Ce2NBi (P4/nmm): theory against experiment

### Lattice constant c
| source | value | notes |
|---|---|---|
| PBEsol | 9.072 Å | calculated |
| lab | 9.388 Å | - |

### Lattice constant a
| source | value | notes |
|---|---|---|
| PBEsol | 4.611 Å | calculated |
| lab | 4.755 Å | - |